Calculated properties

* W5Ti2 (Fmmm), uniaxial [100] strain of +1%: DFT (PBEsol) length of lattice vector a 3.178 Å, b 4.471 Å, unit-cell parameter c 31.02 Å, density 15.29 g/cm^3, mean nearest-neighbour distance 2.719 Å, shortest Ti nearest-neighbour distance 2.732 Å
* AlIn2Sc3N6 (C2/m): DFT (PBE) length of lattice vector a 13.83 Å, b 3.217 Å, unit-cell parameter c 6.365 Å, density 5.701 g/cm^3, mean nearest-neighbour distance 2.187 Å, conventional unit cell angle β 102.0 deg
* ordered In0.5Al0.5N (P-6m2): DFT (PBEsol) length of lattice vector a 3.555 Å, unit-cell parameter c 4.599 Å, density 5.601 g/cm^3, mean nearest-neighbour distance 2.053 Å
* Al2In3BN6 (Cm): DFT (PBE) length of lattice vector a 17.20 Å, b 3.278 Å, unit-cell parameter c 5.223 Å, density 5.563 g/cm^3, mean nearest-neighbour distance 1.855 Å, conventional unit cell angle β 91.37 deg
* Co9NbTa2 (P-3m1), under 10 GPa: r2SCAN meta-GGA length of lattice vector a 5.034 Å, unit-cell parameter c 6.167 Å, density 12.09 g/cm^3, mean nearest-neighbour distance 2.516 Å, shortest Nb nearest-neighbour distance 2.515 Å, maximum distance from Nb to its first-shell neighbors 2.517 Å
* NiCo4Si10 (C2/m), uniaxial [001] strain of +0.8%: DFT (PBE) length of lattice vector a 12.56 Å, b 3.784 Å, unit-cell parameter c 9.319 Å, density 4.930 g/cm^3, mean nearest-neighbour distance 2.313 Å, shortest Si nearest-neighbour distance 2.300 Å
* SiO2 (Ima2): DFT (PBEsol) length of lattice vector a 9.872 Å, b 8.608 Å, unit-cell parameter c 5.141 Å, density 1.827 g/cm^3, mean nearest-neighbour distance 1.616 Å, closest interatomic contact involving silicon 1.609 Å [observed: SiO2 (phase not stated): density 2.65 g/cm³ (crystalline)]
* Ga3Al2BN6 (Cm), at 4 GPa: DFT (PBEsol) length of lattice vector a 11.16 Å, b 3.033 Å, unit-cell parameter c 7.287 Å, density 4.997 g/cm^3, mean nearest-neighbour distance 1.786 Å, shortest B nearest-neighbour distance 1.602 Å
* Sr2Nd2Mn3O10 (I4/mmm): PBE+U length of lattice vector a 3.883 Å, unit-cell parameter c 28.21 Å
* SnCu4Mg (F-43m), under 8 GPa: DFT (PBE) length of lattice vector a 6.936 Å, density 7.906 g/cm^3, mean nearest-neighbour distance 2.587 Å, shortest Sn nearest-neighbour distance 2.877 Å, maximum distance from Sn to its first-shell neighbors 3.003 Å, ΔV/V -6.581 % [observed: SnCu4Mg (F-43m) at ambient pressure: a = 7.042 Å]
* BeBr2 (Ibam), +3% uniaxial strain along [001]: PBE+D3(BJ) length of lattice vector a 5.511 Å, b 10.30 Å, unit-cell parameter c 5.664 Å, density 3.489 g/cm^3, mean nearest-neighbour distance 2.198 Å, shortest Br nearest-neighbour distance 2.198 Å [observed: BeBr2 (Ibam): a = 5.569, b = 10.405, c = 5.543 Å (diffraction, on the paper's own axes); unstrained BeBr2 (orthorhombic, Ibam): density 3.465 g/cm³ (298 K)]
* ZrLa2BaO6 (P21/c), uniaxial [010] strain of -1%: DFT (PBEsol) length of lattice vector a 10.17 Å, b 5.475 Å, unit-cell parameter c 6.026 Å, density 5.964 g/cm^3, mean nearest-neighbour distance 2.207 Å, shortest O nearest-neighbour distance 2.080 Å
* ordered Sc0.5Al0.5N (P3m1), under 5 GPa: DFT (PBEsol) length of lattice vector a 3.314 Å, unit-cell parameter c 5.004 Å, density 3.488 g/cm^3, mean nearest-neighbour distance 1.924 Å
* ordered W0.5Mo0.5Se1.5Te0.5, two-dimensional crystal, in-plane uniaxial ε = +1.5%, ⊥ shortest lattice translation: DFT (PBE) length of lattice vector a 3.363 Å, b 5.926 Å, mean nearest-neighbour distance 2.578 Å, thickness between the outermost atoms 3.542 Å, shortest Te nearest-neighbour distance 2.715 Å, maximum distance from Te to its first-shell neighbors 2.737 Å
* Co3Mn (P4/mmm), +1% (001) biaxial strain: DFT (PBEsol) length of lattice vector a 2.809 Å, unit-cell parameter c 5.640 Å, density 8.649 g/cm^3, mean nearest-neighbour distance 2.426 Å, shortest Co nearest-neighbour distance 2.417 Å, maximum distance from Co to its first-shell neighbors 2.455 Å
* GeBiSbS4 (I-4m2): DFT (PBE) length of lattice vector a 5.561 Å, unit-cell parameter c 11.04 Å, density 5.169 g/cm^3, mean nearest-neighbour distance 2.721 Å